DFT results

Calculations on a 2D sheet of InNb₂S₄Se₄Y with r2SCAN (remark: doubtful) yield an ionization potential of 5.64 eV. With PBE, we obtain for Ba₂O₆SnTi (Pmm2, No. 25) (under biaxial strain of +1% in the (010) plane) an E_strained − E_unstrained of 1.777 meV per atom and an average of the two in-plane principal stresses (tension taken as positive) of 2.191 GPa. Calculations on AgAl₃ (P4/mmm, No. 123) (lattice fixed to that of CuAl₃) with RPBE+SOC yield a N(E) within ~0.2 eV of E_F of 0.316 states/eV per atom and a Fermi-surface average of v_F of 10.58 10⁵ m/s. With r2SCAN, we obtain for AlN₄Sc₃ (P4̄3m, No. 215) a cell length a of 4.756 Å, a calculated density of 3.362 g/cm^3, a mean nearest-neighbour (NN) spacing of 2.002 Å, a d_min(Sc–first shell) of 2.102 Å and a longest Sc bond length in the first coordination shell of 2.102 Å. Calculations on SrAg4PSb (R3m) with PET-MAD-S 1.6 (machine-learned potential) yield a mean atomic volume of 21.9 Å^3/atom. With CHGNet 0.3.0 (machine-learned potential), we obtain for pyrite-type PdSb₂ (-1% axial strain in the [110] direction) a mean atomic volume of 23.6 Å^3/atom. In experiments on unstrained PdSb2 (Pa-3), the volume is 22.51 Å³/atom (diffraction). With HSE06@PBE, we obtain for a 2D sheet of AsBiSe₂Te an ionization potential of 5.90 eV. With PBE, we obtain for Cd₄S₃Se (Cm, No. 8) (under biaxial strain of -3% in the (001) plane) (remark: doubtful) an E_strained − E_unstrained of 11.13 meV per atom. Calculations on Cu₂Sc (P6/mmm, No. 191) (pressurized to 3 GPa) with vdW-DF-cx yield a lowest optical-branch frequency at the BZ center (negative for an imaginary mode) of 109.2 cm^-1. Calculations on AlN₂Sc (P3̄m1, No. 164) (under biaxial strain of +1.5% in the (0001) plane) with PET-OMAD-S (machine-learned potential) (remark: without LO-TO splitting) yield a highest-frequency Γ mode without LO–TO splitting of 715 cm^-1. Calculations on Cd₂Mg₃O₈Zn₃ (P3m1, No. 156) (+3% [11̄00] uniaxial strain, lateral dimensions fixed) with PBE yield an electron band mass of 0.19 m_0. With PBEsol, we obtain for δ-NV (lattice fixed to that of TiN) (remark: doubtful: the cell's symmetry or starting geometry may have kept it from a lower structure) a C44 of 124.2 GPa. Experiment gives NV (cubic, Fm-3m) a C44 of 132 GPa (epitaxial single-crystal film on MgO(001), 2.6 um thick, SAW velocity directional variation). Calculations on MgO₂Zn (C2/m, No. 12) with LDA yield an electron band mass of 0.28 m_0. With LDA, we obtain for PbSe₂Zn (P6̄m2, No. 187) a formation energy from the elements of -0.34 eV/atom. With CHGNet 0.3.0 (machine-learned potential), we obtain for O₄SiW (P4̄2₁m, No. 113) a mean atomic volume of 10.1 Å^3/atom. With PBEsol, we obtain for Hg₅Se₄Te (I4̄m2, No. 119) (-1% axial strain in the [001] direction) a mean atomic volume of 30.0 Å^3/atom. Calculations on CuGaCl4 (C2/m) with HSEsol yield a theoretical electronic band gap of 2.28 eV. With PBEsol, we obtain for ZrSiGe2S8 (Immm) a N(E) within ~0.4 eV of E_F of 0.323 states/eV per atom. With PBEsol, we obtain for Cd5Ga3 (Pmmm) (+3% biaxial strain in the (010) plane, other dimensions held) (remark: doubtful) a N(E) within ~0.2 eV of E_F of 0.352 states/eV per atom and an E_strained − E_unstrained of 11.99 meV per atom. Calculations on rock-salt BaO with PBE yield an incompressibility of 69 GPa. In the lab, it shows a bulk modulus of 72 GPa (powder). With PBEsol, we obtain for Ga5AlP4As2 (P3m1) (-0.8% uniaxial strain along [11-20]) a theoretical minimum direct band gap of 0.855 eV. Calculations on Fe₂Pd₃Pt₃ (Cmmm, No. 65) (pressurized to 20 GPa) with r2SCAN yield a magnetic moment per atom of 1.15 μB/atom. With r2SCAN, we obtain for AlB2-type CaSi₂ a formation energy from the elements of -0.33 eV/atom. Experimentally, CaSi2 (C12, R-3m) has a formation enthalpy of -151 kJ/mol (298 K). Calculations on Cr₂Tl (I4/mmm, No. 139) (under biaxial strain of -3% in the (001) plane) with PBE yield a mean atomic volume of 15.2 Å^3/atom. Calculations on 2H-S₂V (lattice fixed to that of TaS₂) with PBE+D3(BJ) yield a magnetic moment per atom of 0.27 μB/atom. With optB86b-vdW, we obtain for SiTa (P63/mmc) a formation energy from the elements of -0.26 eV/atom. With PBEsol, we obtain for ScCu3Se3 (R-3) (+3% biaxial strain in the (0001) plane) an electron band mass of 1.04 m_0. Calculations on a 2D sheet of FeSe₄Ta with PBE yield a lowest optical-branch frequency at the BZ center (negative for an imaginary mode) of 104.1 cm^-1. With PBEsol, we obtain for WMn3Co4P4 (Pm) (+2.25% biaxial strain in the (100) plane) a magnetic moment per atom of 0.82 μB/atom. With r2SCAN+rVV10, we obtain for Pt₂SSe₃ (Pm, No. 6) a N(E) within ~0.4 eV of E_F of 0.184 states/eV per atom. With GFN1-xTB (tight binding), we obtain for Al₄P₃Sb (Cm, No. 8) (shear strain of +3.6% between the [010] and [001] directions) an E_strained − E_unstrained of 3.110 meV per atom and a shear stress of 1.265 GPa. Calculations on Cl₄Ti (C2/c, No. 15) with HSE06 yield a theoretical minimum direct band gap of 3.750 eV.